Simulation summary

[r2SCAN+SOC] tungstia (space group Im-3), n-type carriers (remark: The undoped crystal's own electrons and holes change the coefficient by 10 μV/K or more up to 10¹⁸ per cm³ at 900 K, and the second set's often at heavier doping and lower temperature too. Those values hang on the gap, and on giving electrons and holes the same relaxation time. r2SCAN usually makes a gap too narrow. HSE06 gives these bands a gap of 1.89 eV): maximum PF/τ at 300 K with a Seebeck coefficient of at least 100 μV/K in magnitude = 16 ×10¹⁰ W/(m K² s)
[r2SCAN] SrZnOSe (space group P63mc) (remark: signs depend on the cell's orientation): Pockels tensor component r33 = 2.93 pm/V, Pockels tensor component r51 = 0.58 pm/V, Pockels tensor component r13 = 0.38 pm/V
[HSE06+SOC] Cs2AgSbCl6 double perovskite (space group Fm-3m), holes: thermopower S with 1e+18 carriers/cm³ at 300 K = 509 uV/K, thermopower S with 1e+19 carriers/cm³ at 300 K = 314 uV/K, thermopower S with 1e+20 carriers/cm³ at 300 K = 142 uV/K, thermopower S with 1e+21 carriers/cm³ at 300 K = 30 uV/K
[r2SCAN] BaNbF7 (space group P21/m): Ba a-axis RMS displacement at 298 K = 0.108 Å, rms displacement of Ba along the b axis at 298 K = 0.098 Å, Ba c-axis RMS displacement at 298 K = 0.097 Å, Nb a-axis RMS displacement at 298 K = 0.091 Å, rms displacement of Nb along the b axis at 298 K = 0.089 Å, Nb c-axis RMS displacement at 298 K = 0.095 Å
[HSE06+SOC] MgZn2Se3 (space group Cc), n-type carriers: thermopower S with 1e+18 carriers/cm³ at 600 K = -351 uV/K, thermopower S with 1e+19 carriers/cm³ at 600 K = -168 uV/K, thermopower S with 1e+20 carriers/cm³ at 600 K = -50 uV/K
[HSE06] BaIn2O4 (space group P21/c), positive charge carriers (holes): thermopower S with 1e+18 carriers/cm³ at 900 K = 713 uV/K, thermopower S with 1e+19 carriers/cm³ at 900 K = 514 uV/K, thermopower S with 1e+20 carriers/cm³ at 900 K = 315 uV/K, thermopower S with 1e+21 carriers/cm³ at 900 K = 113 uV/K
[r2SCAN+rVV10] Sr3AlAs3 (space group Cmce), evaluated at temperature T = 300 K: phononic part of the thermal conductivity = 1.8 W/(m K), kL (no isotope scattering) = 1.8 W/(m K), lattice thermal conductivity of a polycrystal with 100 nm grains = 1.3 W/(m K), thermal diffusivity of the lattice = 1.3 mm²/s, ρc_v = 1.38 MJ/(m³ K), heat-capacity-weighted anharmonic phonon linewidth as a percentage of frequency = 1.4
[r2SCAN] ilmenite-type ZnSnO3 (space group R-3): hole Fröhlich coupling constant = 4.3, electron Fröhlich coupling constant = 1.1
[HSE06+SOC] CuIn2AsTe2 (space group I-4m2), positive charge carriers (holes): thermopower S with 1e+18 carriers/cm³ at 900 K = -11 uV/K, thermopower S with 1e+19 carriers/cm³ at 900 K = 370 uV/K, thermopower S with 1e+20 carriers/cm³ at 900 K = 214 uV/K, thermopower S with 1e+21 carriers/cm³ at 900 K = 85 uV/K
[r2SCAN] SrCaTi2N4 (space group P4mm): vibrational frequency with the highest IR intensity = 448 cm-1, maximum IR mode intensity = 9686 km/mol, sum of IR intensities = 15032 km/mol, frequency of the highest polar LO mode = 872 cm-1
[r2SCAN+U] Fe2O3 (space group Pna21): total magnetic moment per atom = 0.0 μB per atom [measured: Fe2O3 (Pna21): saturation moment per atom = 0.09378 μB (nanostructure, 5 K, SQUID magnetometry)]
[r2SCAN+SOC] BiInS2 (space group R-3m), n-type carriers (remark: The undoped crystal's own electrons and holes change the coefficient by 10 μV/K or more up to 10²¹ per cm³ at 300 K, up to 10²¹ at 600 K and up to 10²¹ at 900 K, and the second set's often at heavier doping and lower temperature too. Those values hang on the overlap, and on giving electrons and holes the same relaxation time. r2SCAN can close a real gap. HSE06 gives these bands no gap): thermopower S with 1e+18 carriers/cm³ at 900 K = -5 uV/K, thermopower S with 1e+19 carriers/cm³ at 900 K = -5 uV/K, thermopower S with 1e+20 carriers/cm³ at 900 K = -5 uV/K, thermopower S with 1e+21 carriers/cm³ at 900 K = -4 uV/K
[PBEsol+SOC] Zr4C2SbSe (space group P-6m2): electrical resistivity at 300 K = 25 μΩ·cm
[r2SCAN+rVV10] CrGeSe3 (space group R-3): total magnetic moment per atom = 0.6 μB per atom
[r2SCAN+rVV10] Bi2AsS2 (space group C2/m): mean force-constant self-term for Bi = 106 N/m, mean force-constant self-term for As = 135 N/m, mean force-constant self-term for S = 88 N/m
[r2SCAN] ScGeTaO6 (space group P42nm): Sc c-axis RMS displacement at 298 K = 0.055 Å, u_rms,⊥c(Sc, 298 K) = 0.071 Å, Ge c-axis RMS displacement at 298 K = 0.050 Å, u_rms,⊥c(Ge, 298 K) = 0.058 Å, Ta c-axis RMS displacement at 298 K = 0.048 Å, u_rms,⊥c(Ta, 298 K) = 0.058 Å